First-principles data

We ran sX-LDA on RbAgHgSe2 (I-4m2) and found that its calculated band-gap energy is 0.76 eV.
When a (11-20)-oriented surface of ZnNiLa2O6 (R-3) (8.2 Å thick layer) is calculated with HSE06, the calculated band-gap energy is 1.64 eV.
We ran LDA on GaCd2CuTe4 (I-42m) and found that its calculated band-gap energy is 0.21 eV.
When a (1 0 0)-oriented surface of Cu3Sr2O5 (Cmmm) (5.8 Å thick layer) is calculated with HSE06, the calculated band-gap energy is 0.00 eV.
We ran HSE06 on a (1 0 0)-oriented surface of Cu8Pd (I4/mmm) (11.5 Å thick layer) and found that its calculated band-gap energy is 0.00 eV.
We ran PBEsol on Ni2V5Ta (P-4m2) and found that its calculated band-gap energy is 0.00 eV.
When the (001) surface of NaSnF2Cl (P21/m) (7.7 Å film) is calculated with HISS, the calculated band-gap energy is 4.96 eV.
We ran HSE03+SOC on GaNi4Zr2Sb (P-3m1) and found that its calculated band-gap energy is 0.00 eV.
When Pd3NiPt4Mg (Fmm2) is calculated with PBEsol, the calculated band-gap energy is 0.00 eV.
We ran HSE06 on the (010) surface of MgCdSSe (Cm) (4.2 Å film) and found that its calculated band-gap energy is 3.66 eV.
We ran HSEsol+SOC on a (1 0 1)-oriented surface of ZnRuSrP (P4/nmm) (11.1 Å thick layer) and found that its calculated band-gap energy is 0.00 eV.
We ran vdW-DF2 on a (1 1 0)-oriented surface of Rh4NbHf5 (P4/mmm) (9.3 Å thick layer) and found that its calculated band-gap energy is 0.00 eV.
When a (0 0 1)-oriented surface of Au2RbAsS4 (I222) (8.6 Å thick layer) is calculated with PBEsol, the calculated band-gap energy is 1.55 eV.
We ran HSE06@PBE on NaReO4 (I41/a) and found that its calculated band-gap energy is 5.18 eV.
When TiHf3Se8 (P1) is calculated with sX-LDA, the calculated band-gap energy is 0.88 eV.
When the (100) surface of HfRhPtIn (I-4m2) (8.4 Å film) is calculated with HSE06, the calculated band-gap energy is 0.00 eV.
When a (1 1 0)-oriented surface of SnCr4S8 (F-43m) (10.6 Å thick layer) is calculated with PBEsol+DMFT, the calculated band-gap energy is 0.00 eV.
When a (1 0 0)-oriented surface of TiSr2O3F2 (P4/nmm) (9.4 Å thick layer) is calculated with HSE12s, the calculated band-gap energy is 4.61 eV. As measured, bulk TiSr2O3F2 (P4/nmm) has a band gap of 3.36 eV (powder, 295 K, diffuse reflectance).
We ran r²SCAN+SOC on Ag2ScY3 (P4/mmm) and found that its calculated band-gap energy is 0.00 eV.
When a (10-10)-oriented surface of Al3Ga2CuY3 (P-62m) (17.9 Å thick layer) is calculated with HSE06, the calculated band-gap energy is 0.00 eV.
When a (1 0 0)-oriented surface of CuCsSe (Cmcm) (10.9 Å thick layer) is calculated with HSE06, the calculated band-gap energy is 1.83 eV.
We ran HSE06 on a (10-10)-oriented surface of AlAuNiZr (P-3m1) (11.0 Å thick layer) and found that its calculated band-gap energy is 0.00 eV.
We ran HISS on a (0 0 1)-oriented surface of CsBH4 (F-43m) (3.6 Å thick layer) and found that its calculated band-gap energy is 6.85 eV.
We ran PBEsol on TcKO3 (P21/m) and found that its calculated band-gap energy is 0.88 eV.
When the (110) surface of Pb4SnSSe4 (C2/m) (8.1 Å film) is calculated with r2SCAN, the calculated band-gap energy is 1.30 eV.
We ran HSE06 on the (110) surface of InGa2Sb3 (Cmc21) (8.6 Å film) and found that its calculated band-gap energy is 1.49 eV.
We ran HISS on a (1 0 0)-oriented surface of SnIn2Ti5 (I4/mmm) (8.3 Å thick layer) and found that its calculated band-gap energy is 0.00 eV.
We ran DD-r²SCANH on CaSrNaKBr6 (R3) and found that its calculated band-gap energy is 7.42 eV.
When a (1 1 0)-oriented surface of half-Heusler IrTiAs (6.2 Å thick layer) is calculated with PBEsol, the calculated band-gap energy is 0.00 eV.
We ran HSEsol on a slab model of the (10-10) surface of SrBa (thickness ≈ 11 Å, Eu substituted for the outermost Ba) and found that its calculated band-gap energy is 0.00 eV.
When beta-YbLaS3 is calculated with HSEsol (remark: 4f levels left out), the calculated band-gap energy is 1.46 eV. Experimentally, YbLaS3 (Pnma) has a band gap of 1.6 eV (diffuse reflectance).
When AgMg2Ca3 (P4/mmm) is calculated with HSE06, the calculated band-gap energy is 0.00 eV.